C3H6N2S in P2_1/c, at 0.5 GPa / PET-OMAD-S+D3(BJ) (machine-learned potential) (remark: without LO-TO splitting) / highest zone-center phonon frequency 3359 cm-1
NiPdFe in Ama2 / EAM (force field) (remark: doubtful: it relaxed to a cell whose proportions differ from the given one's by over 8%; without LO-TO splitting) / highest zone-center phonon frequency 287 cm-1
BiIn3Pd2 in Fmm2 / PET-OMat-S (machine-learned potential) (remark: without LO-TO splitting) / highest zone-center phonon frequency 162 cm-1
MgScPdNi in F-43m / DFT (PBEsol) (remark: without LO-TO splitting) / highest zone-center phonon frequency 290 cm-1
Au2MnLi in Fm-3m / SevenNet-l3i5 (machine-learned potential) (remark: without LO-TO splitting) / highest zone-center phonon frequency 375 cm-1
Nb5Sn in Cmmm / PET-MAD-S 1.6 (machine-learned potential) (remark: without LO-TO splitting) / highest zone-center phonon frequency 238 cm-1
CO2 in P4_2/mnm, at 2 GPa / SevenNet-l3i5+D3(BJ) (machine-learned potential) (remark: without LO-TO splitting) / highest zone-center phonon frequency 2317 cm-1; vs measured: CO2 (alpha-CO2 (cubic), Pa-3): highest zone-centre phonon = 2344 cm⁻¹ (film, 65 K, infrared transmission spectroscopy)
La2TbAg in Imm2 / MACE-MPA-0 (machine-learned potential) (remark: not the ground state; without LO-TO splitting) / highest zone-center phonon frequency 97 cm-1
Sn3SeTe2 in P-3m1 / PET-OMat-S (machine-learned potential) (remark: without LO-TO splitting) / highest zone-center phonon frequency 138 cm-1
Sc3CuSnSe7 in P63 / MACE-MPA-0 (machine-learned potential) (remark: without LO-TO splitting) / highest zone-center phonon frequency 246 cm-1
alpha-V2Mg2O7 in P2_1/c, -1% uniaxial strain along [010] / hybrid DFT (HSE06) (remark: without LO-TO splitting) / highest zone-center phonon frequency 1037 cm-1
Ag2SbAlTe4 in C2 / PET-OMat-S (machine-learned potential) (remark: without LO-TO splitting) / highest zone-center phonon frequency 277 cm-1
Mg3La3Pt2Pd in P-62m / PET-OMat-S (machine-learned potential) (remark: without LO-TO splitting) / highest zone-center phonon frequency 252 cm-1
PtSr2CdO5 in Immm / SevenNet-0 (machine-learned potential) (remark: without LO-TO splitting) / highest zone-center phonon frequency 590 cm-1
Ag5FCl4 in I4/mmm / PET-MAD-S 1.6+D3(BJ) (machine-learned potential) (remark: without LO-TO splitting) / highest zone-center phonon frequency 241 cm-1
AlInB2N4 in I-42m / DFT (PBEsol) (remark: without LO-TO splitting) / highest zone-center phonon frequency 893 cm-1
C4H6N4O4 in R-3, at 2 GPa / MACE-MPA-0+D3(BJ) (machine-learned potential) (remark: without LO-TO splitting) / highest zone-center phonon frequency 3376 cm-1
Mg4Y3Sr in P4/mmm / DFT (PBEsol) (remark: without LO-TO splitting) / highest zone-center phonon frequency 216 cm-1
VNbCs2S4 in P-6m2 / SevenNet-0 (machine-learned potential) (remark: without LO-TO splitting) / highest zone-center phonon frequency 378 cm-1
Tl3Ga5C6 in Pm / PET-MAD-S 1.6 (machine-learned potential) (remark: without LO-TO splitting) / highest zone-center phonon frequency 655 cm-1
AuIr3 in R-3m / PET-OMat-S (machine-learned potential) (remark: without LO-TO splitting) / highest zone-center phonon frequency 194 cm-1
AlAs, -3% biaxial strain in the (001) plane, other dimensions held / DFT (PBEsol) (remark: without LO-TO splitting) / highest zone-center phonon frequency 382 cm-1; vs measured: unstrained AlAs (zinc blende, F-43m): highest zone-centre phonon = 363 cm⁻¹ (Raman)
C46H54Si2 in P-1 / r²SCAN+D3(BJ) (remark: doubtful: the cell isn't fully relaxed; without LO-TO splitting) / highest zone-center phonon frequency 3218 cm-1
Ni3AlS4 in I-42m / MACE-MPA-0 (machine-learned potential) (remark: without LO-TO splitting) / highest zone-center phonon frequency 382 cm-1
HgF in I4/mmm / optPBE-vdW (remark: without LO-TO splitting) / highest zone-center phonon frequency 322 cm-1
RhNiTe in F-43m / DFT (PBEsol) (remark: without LO-TO splitting) / highest zone-center phonon frequency 229 cm-1
Co6FeNi in Cmmm / MEAM (force field) (remark: without LO-TO splitting) / highest zone-center phonon frequency 286 cm-1
Sn3In5AuAg3 in Cm / SevenNet-0 (machine-learned potential) (remark: without LO-TO splitting) / highest zone-center phonon frequency 132 cm-1
CsGeBi in P6_3mc / PET-OMat-S (machine-learned potential) (remark: without LO-TO splitting) / highest zone-center phonon frequency 147 cm-1
Ni2Zr2GeSb in I-42d / MACE-MPA-0 (machine-learned potential) (remark: without LO-TO splitting) / highest zone-center phonon frequency 257 cm-1
Cd2Cu9Ge in P4/mmm / DFT (PBEsol) (remark: without LO-TO splitting) / highest zone-center phonon frequency 225 cm-1
Pd5Co in Cmmm / PET-OMat-S (machine-learned potential) (remark: without LO-TO splitting) / highest zone-center phonon frequency 211 cm-1